First-principles data

Co3Fe3Mn in No. 42; MEAM (force field); Voigt–Reuss–Hill shear modulus 64.60 GPa; VRH Young's modulus 174.4 GPa; Poisson's ratio νH in the Hill approximation 0.350
BrClCu2I2O4Sr4 in No. 38; SevenNet-0 (machine-learned potential); Voigt–Reuss–Hill shear modulus 14.82 GPa; VRH Young's modulus 35.69 GPa; highest zone-center phonon frequency of the computed cell 454.3 cm-1; ΔH_mix relative to Sr2CuO2ClI (I4mm) and Sr2CuO2BrI (I4mm) 0.731 meV atom⁻¹; Poisson's ratio νH in the Hill approximation 0.204; polycrystalline longitudinal sound velocity 2.897 km/s
Cd6SrZn4 in No. 187; PET-OMat-S (machine-learned potential); Voigt–Reuss–Hill shear modulus 15.20 GPa; VRH Young's modulus 41.11 GPa; stiffness matrix element C11 67.44 GPa; stiffness matrix element C12 40.99 GPa; stiffness matrix element C13 31.71 GPa; stiffness matrix element C33 73.23 GPa
N2Na2Si in No. 12; SevenNet-0 (machine-learned potential) (remark: doubtful); Voigt–Reuss–Hill shear modulus 16.58 GPa; VRH Young's modulus 43.53 GPa; Poisson's ratio νH in the Hill approximation 0.313; polycrystalline longitudinal sound velocity 5.247 km/s; polycrystalline transverse sound velocity 2.738 km/s; Debye temperature derived from elastic moduli 367.1 K
CsLuTe2 in P63/mmc; PET-OMat-S (machine-learned potential); Voigt–Reuss–Hill shear modulus 15.94 GPa; VRH Young's modulus 40.01 GPa; stiffness matrix element C11 46.81 GPa; stiffness matrix element C12 16.74 GPa; stiffness matrix element C13 16.69 GPa; stiffness matrix element C33 51.32 GPa
Sb2Te3 (antimony(III) telluride) in No. 12; BEEF-vdW; Voigt–Reuss–Hill shear modulus 14.27 GPa; VRH Young's modulus 34.95 GPa; Poisson's ratio νH in the Hill approximation 0.225 [expt.: Sb2Te3 (R-3m): shear modulus = 18 GPa (polycrystal, 300 K, resonant ultrasound), Young's modulus = 45 GPa (polycrystal, 300 K, resonant ultrasound)]
CrRu2Zn in P4/mmm; MACE-MPA-0 (machine-learned potential); Voigt–Reuss–Hill shear modulus 91.67 GPa; VRH Young's modulus 240.1 GPa; stiffness matrix element C11 300.9 GPa; stiffness matrix element C12 166.2 GPa; stiffness matrix element C13 176.2 GPa; stiffness matrix element C33 256.5 GPa
AlAs2Ga3P2 in No. 42; hybrid DFT (HSE06); Voigt–Reuss–Hill shear modulus 51.00 GPa; VRH Young's modulus 126.8 GPa; Poisson's ratio νH in the Hill approximation 0.243; empirical-model Hv 7.700 GPa; polycrystalline longitudinal sound velocity 5.900 km/s; polycrystalline transverse sound velocity 3.437 km/s
Ca4AgAu2Bi in R-3m; PET-OMat-S (machine-learned potential); Voigt–Reuss–Hill shear modulus 15.79 GPa; VRH Young's modulus 40.81 GPa; stiffness matrix element C11 68.61 GPa; stiffness matrix element C12 31.40 GPa; stiffness matrix element C13 25.03 GPa; stiffness matrix element C33 29.68 GPa
Zn2Ta3NbN8 in R-3m; MACE-MPA-0 (machine-learned potential); Voigt–Reuss–Hill shear modulus 90.36 GPa; VRH Young's modulus 233.0 GPa; highest zone-center phonon frequency of the computed cell 658.9 cm-1; Poisson's ratio νH in the Hill approximation 0.289; polycrystalline longitudinal sound velocity 5.932 km/s; polycrystalline transverse sound velocity 3.230 km/s
InMg2NaSe4 in No. 121; PET-MAD-S 1.6 (machine-learned potential); Voigt–Reuss–Hill shear modulus 12.85 GPa; VRH Young's modulus 34.77 GPa; stiffness matrix element C11 53.34 GPa; stiffness matrix element C12 31.82 GPa; stiffness matrix element C13 34.83 GPa; stiffness matrix element C33 44.34 GPa
I4MgV in No. 10; MACE-MPA-0+D3(BJ) (machine-learned potential); Voigt–Reuss–Hill shear modulus 12.90 GPa; VRH Young's modulus 32.64 GPa; Poisson's ratio νH in the Hill approximation 0.265
Ca2AgInSe4 in I-42m; hybrid DFT (HSE06); Voigt–Reuss–Hill shear modulus 7.19 GPa; VRH Young's modulus 20.29 GPa; stiffness matrix element C11 43.61 GPa; stiffness matrix element C12 36.08 GPa; stiffness matrix element C13 34.86 GPa; stiffness matrix element C33 44.76 GPa
Ti5Cu3 in Im-3m; MACE-MPA-0 (machine-learned potential); Voigt–Reuss–Hill shear modulus 41.33 GPa; VRH Young's modulus 110.5 GPa; stiffness matrix element C11 142.5 GPa; stiffness matrix element C12 97.65 GPa; stiffness matrix element C44 62.17 GPa; highest zone-center phonon frequency of the computed cell 234.5 cm-1
Fe4Mn3 in No. 160; MEAM (force field) (remark: not the ground state); Voigt–Reuss–Hill shear modulus 41.78 GPa; VRH Young's modulus 115.1 GPa; stiffness matrix element C11 233.8 GPa; stiffness matrix element C12 125.7 GPa; stiffness matrix element C13 108.4 GPa; stiffness matrix element C33 251.5 GPa
MoPt5 in No. 189; PET-OMat-S (machine-learned potential); Voigt–Reuss–Hill shear modulus 61.95 GPa; VRH Young's modulus 171.8 GPa; stiffness matrix element C11 357.0 GPa; stiffness matrix element C12 214.7 GPa; stiffness matrix element C13 186.6 GPa; stiffness matrix element C33 382.8 GPa